Simulation summary

| Compound | Space group | Case | Functional | Remark | Result | expt. |
|---|---|---|---|---|---|---|
| intermetallic RuIn3 | P42/mnm | - | rMS-RPBEl | - | calculated E_gap 0.34 eV | - |
| Ba2CaSb2 (barium calcium antimonide) | P-3m1 | in the unit cell of Ba2SrSb2 | r²SCAN | - | calculated E_gap 0.59 eV | - |
| PtNiSi (platinum nickel silicide) | P3m1 | +1.2% strain applied along the [1-100] axis | r²SCAN | - | electrical resistivity at 300 K 10.6 μΩ·cm | unstrained PtNiSi (P-62m): resistivity 273 μΩ cm (polycrystal, 300 K, four-probe) |
| Mg3La3Cu2AuZn3 | Imm2 | - | HSE06 | - | N(E) within ~0.4 eV of EF 0.466 states/eV per atom; mixing energy relative to MgLaCuZn and MgLaAuZn in the F-43m structure 2.427 meV/atom | - |
| BaTiP2 | R-3m | - | r²SCAN | - | crystallographic density Dx 4.502 g/cm³; avg. NN distance rNN 2.723 Å; a 3.857 Å; lattice parameter c 21.22 Å; mean bond length between the Ti site and its 6 nearest neighbours 2.579 Å | - |
| KRb3Pt2H4 | P-4m2 | - | DD-r2SCANH | - | calculated E_gap 3.99 eV | - |
| InAl2PAs2 | I-4m2 | under an applied pressure of 2 GPa | DSH | - | calculated smallest direct gap 2.187 eV | - |
| GaSbSeTe2 | C2/m | - | LDA | - | N(E) within ~0.2 eV of EF 0.097 states/eV per atom | - |
| Ge2N2S | I4/mmm | - | WC | - | N(E) within ~0.2 eV of EF 0.408 states/eV per atom | - |
| L12 TaRh3 | - | -1.2% strain applied along the [001] axis | HISS+SOC | - | lowest zone-center optical phonon frequency (negative if imaginary) 131.3 cm-1 | - |
| Sr2Au4ZnAgAl4 | C2/m | under an applied pressure of 2 GPa | HSE06 | - | N(E) within ~0.4 eV of EF 0.278 states/eV per atom | - |
| intermetallic Ca3Ag2Al | P4/mmm | - | PBEsol | - | lowest zone-center optical phonon frequency (negative if imaginary) 64.03 cm-1 | - |
| PtI2Br2 | P2/m | - | HSE06+D3(BJ) | without LO-TO splitting | highest phonon wavenumber at q = 0 (without LO–TO splitting) 228 cm-1 | - |
| Ge4S2SeTe | Cm | at 1 GPa | MACE-MPA-0 (machine-learned potential) | - | lowest zone-center optical phonon frequency (negative if imaginary) 59.81 cm-1 | - |
| MgZn2SeTe2 | Imm2 | - | r²SCAN | - | ΔHf -0.83 eV/atom | - |
| stannite Cu2HgSiTe4 | I-42m | (110) in-plane biaxial strain of +2% | OFR2 | - | calculated E_gap 0.00 eV | - |